Calculated properties

r2SCAN meta-GGA run on ZnHgSSe (P3m1), +1% isotropic strain within the (0001) plane finished: min. optical phonon freq. at Γ (imag. as negative) = 31.85 1/cm, Tr(κL)/3 at 300 K = 1.050 W/m·K, in-plane (⊥ c) lattice thermal conductivity at 300 K = 1.239 W/m·K, lattice thermal conductivity parallel to c (300 K) = 0.671 W/m·K, isotopically pure lattice thermal conductivity κ_pure at 300 K, averaged over x, y and z = 1.057 W/m·K
DFT-LDA run on GaInLu2N4 (Amm2) (remark: without LO-TO splitting) finished: highest optical phonon frequency at Γ = 623 1/cm
PET-OMat-S (machine-learned potential) run on magnesium gallium selenide (P-42m) finished: mean atomic volume = 26 Å³/atom
GGA-PBEsol run on Ni5V (C2/m), [001] axis strained uniaxially by +0.5% finished: mean atomic volume = 11 Å³/atom
r2SCAN meta-GGA run on Ag7Ir (Fm-3m), +1.5% isotropic strain within the (001) plane (remark: without LO-TO splitting) finished: highest optical phonon frequency at Γ = 181 1/cm
GGA-PBEsol run on SrAl2O4 (P6322) finished: min. optical phonon freq. at Γ (imag. as negative) = -112.5 1/cm, direction-averaged optical dielectric constant = 2.956, zero-frequency electronic refractive index (directional average) = 1.719, birefringence Δn (ne − no) = 0.002; vs experiment: SrAl2O4 (P21): refractive index 1.663 (at 589 nm, greatest principal value)
GGA-PBEsol run on GaCd2AgTe4 (I-42m), +1% isotropic strain within the (001) plane (remark: without LO-TO splitting) finished: highest optical phonon frequency at Γ = 194 1/cm
MACE-MPA-0 (machine-learned potential) run on Co2AgAl (Fmmm) finished: mean atomic volume = 13 Å³/atom
SevenNet-0+D3(BJ) (machine-learned potential) run on BTe (P-3m1) (remark: doubtful: it relaxed to a cell whose proportions differ from the given one's by over 8%) finished: min. optical phonon freq. at Γ (imag. as negative) = 69.38 1/cm
r2SCAN+SOC run on Cu3BiS4 (I-42m), on the lattice of Cu3SbS4 finished: calculated bandgap energy = 0.0 eV
GGA-PBEsol run on Mg2GeSiN4 (I-4) finished: B0 = 167 GPa
r2SCAN meta-GGA run on BiSF (P6_3mc) finished: min. optical phonon freq. at Γ (imag. as negative) = 28.12 1/cm, direction-averaged optical dielectric constant = 6.570, zero-frequency electronic refractive index (directional average) = 2.563, birefringence Δn (ne − no) = -0.079
r2SCAN meta-GGA run on Al3In2As5 (R3m) finished: CBM effective mass = 0.09 mₑ
MACE-MPA-0 (machine-learned potential) run on Ni2InSn (Cmcm) (remark: without LO-TO splitting) finished: highest optical phonon frequency at Γ = 190 1/cm
BEEF-vdW run on Hg2AgBSe4 (Pmn2_1) (remark: doubtful: the gap is so narrow that the bands may be crossed or inverted) finished: calculated bandgap energy = 0.1 eV
r2SCAN meta-GGA run on Zn2Cd2MgPbSe6 (Cm) finished: mean atomic volume = 27 Å³/atom
HSE06 hybrid DFT run on TiZr2HfO8 (Cmm2) finished: calculated bandgap energy = 4.3 eV
GGA-PBEsol run on MoV3Si2 (Fmm2) finished: mean atomic volume = 13 Å³/atom
GFN1-xTB (tight binding) run on In4P3Sb (R3m), at the lattice parameters of In4As3Sb finished: min. optical phonon freq. at Γ (imag. as negative) = 18.75 1/cm
DFT-LDA run on Sn3S2Se2Te2 (P3m1), at the lattice parameters of Pt3S2Se2Te2 (remark: doubtful: it relaxed to a cell whose proportions differ from the given one's by over 8%) finished: density of states within about 0.2 eV of the Fermi energy = 0.339 states/eV per atom
GW (G₀W₀@HSE06) run on cadmium cyanamide (R-3m), -0.5% isotropic strain within the (0001) plane finished: calculated bandgap energy = 4.3 eV
r2SCAN meta-GGA run on Zr2YMgC (P4/mmm) finished: phonon-limited in-plane resistivity ρab at 300 K = 50.58 uOhm cm, phonon-limited resistivity along the c axis at 300 K = 38.89 uOhm cm, electron-phonon mass enhancement parameter λ = 0.384, electron mean free path (EMFP) at 300 K = 4.615 nm
rev-vdW-DF2 run on L12 YAl3 (Pm-3m) finished: density of states within about 0.2 eV of the Fermi energy = 0.318 states/eV per atom, average band velocity magnitude at EF = 7.693 10⁵ m/s
HISS run on TiCs2F4Cl2 (C2/m) finished: calculated bandgap energy = 5.8 eV
PET-OMat-S (machine-learned potential) run on Y2Pd4SnSi3 (Amm2) finished: mean atomic volume = 18 Å³/atom
MS2 run on NiPtHf2Ge2 (P-4m2) finished: calculated Eg (direct) = 0.642 eV
r2SCAN+D3(BJ)-ATM run on Ga5BP6 (Pmm2) finished: orientationally averaged effective hole mass (harmonic average) = 0.240 mₑ
PET-OMat-S (machine-learned potential) run on Al3Sc4 (P6/mmm) finished: min. optical phonon freq. at Γ (imag. as negative) = 117.8 1/cm
PET-OMat-S (machine-learned potential) run on AuCuZnAl (P4mm) finished: shear modulus (VRH average) = 22.14 GPa, Young's modulus E in the Hill approximation = 62.29 GPa, C11 = 112.3 GPa, C12 = 106.7 GPa, C13 = 107.2 GPa, C33 = 157.8 GPa
PBEsol+SOC run on hexagonal cadmium telluride, +0.75% isotropic strain within the (11-20) plane finished: calculated Eg (direct) = 0.235 eV; vs experiment: CdTe (P63mc): band gap 1.47 eV (film, UV-Vis absorption)
rVV10 run on Zn2SiGeSe6 (R3), [0001] axis strained uniaxially by -0.75% finished: calculated bandgap energy = 0.0 eV
r2SCAN meta-GGA run on AuPd4 (Immm), (010) plane strained biaxially by +1.5%, remaining dimensions unchanged (remark: without LO-TO splitting) finished: highest optical phonon frequency at Γ = 183 1/cm